Simulation summary

Within HSE06, ordered MgS0.2Te0.8 (R3m, No. 160) is found to have a calculated band gap of 2.71 eV.

RbLaGe2O6 (P4/mmm, No. 123) (lattice fixed to that of RbLaSn2O6) was studied in PBE, where its calculated band gap equals 0.00 eV.

Within HSE06, ordered Si0.125Ge0.875 (P-43m, No. 215) is found to have a calculated band gap of 0.74 eV.

Ga2AlAs3 (P3m1, No. 156) was studied in PBE, where its calculated band gap equals 0.52 eV.

Within PBE+D3(BJ), Cd2Ti2P3Cl3 (C2/m, No. 12) is found to have a calculated band gap of 0.31 eV.

Within PBEsol, Ag5CuSn2 (Pm, No. 6) (uniaxial [001] strain of +1%) is found to have a calculated band gap of 0.00 eV.

As measured, PbSnO3 (Fd-3m) has a band gap of 2.8 eV (powder, UV-vis diffuse reflectance). lead metastannate (P4mm, No. 99) was studied in HSE03, where its calculated band gap equals 1.98 eV.

CsTlFBr (P4mm) was studied in r²SCAN, where its calculated band gap equals 3.11 eV.

In the lab, unstrained InGaZnO4 (phase not stated) shows a band gap of 3.4 eV. InGaZnO4 (R3m) (+2.4% biaxial strain in the (0001) plane, other dimensions held) was studied in PBEsol, where its calculated band gap equals 1.01 eV.

As measured, unstrained Ta2O5 (phase not stated) has a band gap of 4.0 eV. Within PBE0+D3(BJ), tantalum pentoxide (Cmmm, No. 65) (uniaxial [010] strain of -2%) is found to have a calculated band gap of 4.28 eV.

In experiments on unstrained GaSe (R3m), the band gap is 2.0 eV. gamma-gallium selenide (+1% (0001) biaxial strain) was studied in PBE0@PBE (remark: doubtful: the step to a band edge, which was taken from another method's bands, may not hold here), where its calculated band gap equals 1.59 eV.

Experiment gives unstrained In0.5Ga0.5P (phase not stated) a band gap of 1.8 eV. Within r²SCAN+D4, ordered In0.5Ga0.5P (Cm, No. 8) (uniaxial [100] strain of +1.5%) is found to have a calculated band gap of 1.06 eV.

Pb3ZrHf2O9 (P4/mmm, No. 123) was studied in PBE, where its calculated band gap equals 2.43 eV.

In the lab, CdGa2Se4 (I-4) shows a band gap of 2.43 eV (defect chalcopyrite, 298 K). defect chalcopyrite cadmium gallium selenide (I-4, No. 82) was studied in HSE06@PBE, where its calculated band gap equals 2.10 eV.

KYZr2O6 (Amm2, No. 38) was studied in PBE0@PBE, where its calculated band gap equals 6.37 eV.

ReRu3 (P63/mmc, No. 194) (+2.25% (10-10) biaxial strain) was studied in LDA, where its calculated band gap equals 0.00 eV.

Within HSE06, AgCuO (Cmme) (at 5 GPa) (remark: doubtful: the step to a band edge, which was taken from another method's bands, may not hold here) is found to have a calculated band gap of 0.71 eV.

As measured, TiO2 (phase not stated) has a band gap of 3.0 eV (bulk). Within GW (G0W0@PBE), TiO2 (P42/nmc) is found to have a calculated band gap of 3.78 eV.

Zr3GeO8 (Pmm2) was studied in PBEsol, where its calculated band gap equals 2.08 eV.

Within LDA, a two-dimensional (2D) nanosheet of aluminum phosphide is found to have a calculated band gap of 2.26 eV.

ordered Ge0.5Si0.5O2 (C2, No. 5) (-3.6% biaxial (001) strain at constant perpendicular cell length) was studied in HSE06@PBE, where its calculated band gap equals 6.12 eV.

Within LDA, ordered Hf0.5Zr0.5N (P4/mmm, No. 123) (uniaxial [110] strain of -0.5%) is found to have a calculated band gap of 0.00 eV.

Experimentally, HfS2 (P-3m1) has a band gap of 1.9 eV. Within PBEsol, hafnium disulfide (Fd-3m, No. 227) is found to have a calculated band gap of 0.56 eV.

YAl3Ga2N6 (P3m1, No. 156) (-3.6% biaxial (0001) strain at constant perpendicular cell length) was studied in SCAN, where its calculated band gap equals 0.42 eV.